DFT results

formula & symmetry & system & method & remark & result & expt. \\
\hline
AlNi$_{2}$Si$_{3}$ & Pn$\bar{3}$m, cubic & - & r²SCAN, for the best-conducting or the mean polarisation & - & lowest plasmon energy ħω_p (highest-conductivity or averaged polarization) 19.59 eV & - \\
cubic Na$_{3}$SbS$_{4}$ & - & - & r²SCAN & - & hole effective mass in the heaviest direction 1.58 m0; splitting between the top two valence bands at the VBM 0.00 eV; minimum CB to CB+1 separation ΔE$_{min}$ around the CBM 1.84 eV; minimum splitting between the top two valence bands near the VBM 0.00 eV & - \\
MgLi$_{2}$Si & P6$_{3}$/mmc, hexagonal & - & r²SCAN & - & maximum phonon frequency ω$_{max}$ at the Gamma point (no NAC) 397 cm⁻¹; lowest optic-mode frequency ω$_{opt}$,min 100 cm⁻¹; r.m.s. frequency √⟨ω²⟩ of the vibrational modes 267 cm⁻¹ & - \\
hexagonal perovskite Ti$_{4}$La$_{4}$BaO$_{15}$ & - & (0001) surface plane & r²SCAN & - & surface energy σ 0.88 J/m² & - \\
BaCu2S2 & I4/mmm & - & r²SCAN+rVV10 & - & hole effective mass in the heaviest direction 3.52 m0; splitting between the top two valence bands at the VBM 0.00 eV; minimum CB to CB+1 separation ΔE$_{min}$ around the CBM 1.31 eV; minimum splitting between the top two valence bands near the VBM 0.00 eV & - \\
Sc$_{3}$BCF & P$\bar{3}$m1, trigonal & - & r²SCAN & - & volume 14.3 Å³ per atom & - \\
Cu$_{4}$La$_{3}$P$_{4}$O$_{2}$ & I4/mmm, tetragonal & - & r²SCAN+rVV10 & - & volume 16.7 Å³ per atom & - \\
Cs3OCl & P63/mmc & - & HSE06 & - & computed energy gap 3.14 eV & - \\
RhYP & P6$_{3}$/mmc, hexagonal & - & PBEsol, quasi-harmonic to first order & - & mode-averaged Grüneisen parameter at 300 K calculated with the PBEsol functional 1.38; isochoric thermal pressure coefficient at 300 K calculated with the PBEsol functional 2.99 MPa/K; a-axis thermal expansion coefficient at 300 K (PBEsol) 6.0 10⁻⁶/K; axial thermal expansivity in the b direction at 300 K from DFT-PBEsol 6.0 10⁻⁶/K; axial thermal expansivity in the c direction at 300 K from DFT-PBEsol 12.0 10⁻⁶/K & - \\
SrAs & P6$_{3}$/mmc, hexagonal & - & r²SCAN+rVV10 & - & enthalpy of formation -1.28 eV atom⁻¹ & - \\
Rb2CuScBr6 (rubidium copper scandium bromide) & Fm-3m, cubic & - & HSE06 & - & computed minimum vertical gap between the valence and conduction bands 3.60 eV & - \\
K$_{2}$TeO$_{3}$ & R3, rhombohedral & - & r²SCAN+rVV10 & - & computed energy gap 4.05 eV & - \\
FeRbSe$_{2}$ & I$\bar{4}$2d, tetragonal & - & r²SCAN+rVV10 & - & maximum magnetic moment on an individual atom 3.44 μB; spontaneous magnetization 0.00 T; energy gain of the FM state over the most stable alternative spin configuration -461 meV per magnetic atom & FeRbSe2 (C2/c): ordered moment = 2.66 μB (powder, for Fe, neutron diffraction) \\
elpasolite-type InAgCs$_{2}$F$_{6}$ & - & - & HSE06 & - & computed minimum vertical gap between the valence and conduction bands 4.14 eV & - \\
CdHgLi$_{2}$Sb$_{2}$ & P$\bar{4}$m2, tetragonal & - & r²SCANh & - & computed energy gap 0.36 eV & - \\
Bi$_{2}$Pt$_{3}$Rb & I4/mmm, tetragonal & - & r²SCAN+rVV10 & - & volume 27.3 Å³ per atom & - \\
Lu$_{4}$N$_{2}$Se$_{3}$ & C2/m, monoclinic & - & r²SCAN+rVV10 & - & ρ$_{calc}$ 8.45 g/cm3; E$_{compound}$ − E$_{competing}$ phases 45 meV/atom; cohesive energy of the solid 6.08 eV atom⁻¹ & - \\
BaSbI & P2$_{1}$/m, monoclinic & - & HSE06+D3 & - & magnetic moment 0.00 μ_B/atom & - \\
ZrCoSn & P-62m & - & r²SCAN+rVV10 & - & largest plasma energy ħω_p along any direction 2.85 eV; largest minus smallest principal plasma frequency 1.98 eV & - \\
RbPdH3 & I4/mcm & - & r²SCAN & - & computed energy gap 0.35 eV & - \\
AgSrGe & P6$_{3}$/mmc, hexagonal & - & r²SCAN+rVV10 & - & signed spin polarisation of the current (majority +, minority −) -21 %; RMS Fermi velocity v$_{F}$,rms 5.85 10⁵ m/s; lowest plasma frequency ω$_{p}$ along any direction 3.14 eV; ρλ 17.4 10⁻¹⁶ Ω m²; product of bulk resistivity and mean free path along the most favourable axis 15.2 10⁻¹⁶ Ω m²; resistivity × electron MFP, worst axis 24.5 10⁻¹⁶ Ω m² & - \\
Cd$_{3}$LiKO$_{4}$ & Cm, monoclinic & - & r²SCAN & - & m$_{e}$* 0.29 m0 & - \\
CaAs & P$\bar{6}$2m, hexagonal & - & r²SCAN+rVV10 & - & computed minimum vertical gap between the valence and conduction bands 1.23 eV & - \\
TlCs$_{2}$AsTe & C2/m, monoclinic & - & r²SCAN & - & enthalpy of formation -0.68 eV atom⁻¹ & - \\
Cr$_{2}$GaCsO$_{8}$ & C2/m, monoclinic & temperature: 300 & r²SCAN & - & κ$_{L}$,max/κ$_{L}$,min at 300 K (r2SCAN, BTE) 2.77; r2SCAN coherence fraction κ$_{C}$/(κ$_{P}$ + κ$_{C}$) at 300 K 18 %; proportion of heat-carrying phonon scattering due to four-phonon interactions in an r2SCAN BTE calculation at 300 K 22 % & - \\
ZnBrCl & Pna2$_{1}$, orthorhombic & - & r²SCAN & - & electronic dielectric permittivity ε$_{el}$ (r2SCAN meta-GGA) 3.06 & - \\
Li4Ga3Si3O12Cl & P-43n & - & r²SCAN & - & high-frequency relative permittivity 2.53 & - \\
La2GeF2 & P-3m1 & - & r²SCAN+rVV10 & - & enthalpy of formation -2.80 eV atom⁻¹ & - \\
tetragonal TiPbO$_{3}$ & P4mm, tetragonal & - & r²SCAN & - & d$_{h}$ 72.2 pC/N; minimum principal converse piezoelectric coefficient d with the field along the polar axis -16.6 pC/N; maximum shear-mode piezoelectric charge coefficient 86.3 pC/N; k²_max (thickness-shear mode) 29.4 % & - \\
Hg$_{3}$AuCaCs & P2$_{1}$/m, monoclinic & - & r²SCAN & - & volume 31.8 Å³ per atom & - \\
CaBr$_{2}$Cl$_{4}$ & P2/m, monoclinic & - & r²SCAN & without LO-TO splitting & highest Γ-point phonon frequency 289 cm⁻¹ & - \\
LiSr$_{2}$BeB$_{3}$O$_{8}$ & P2$_{1}$/c, monoclinic & - & r²SCAN & - & electronic dielectric permittivity ε$_{el}$ (r2SCAN meta-GGA) 2.69 & - \\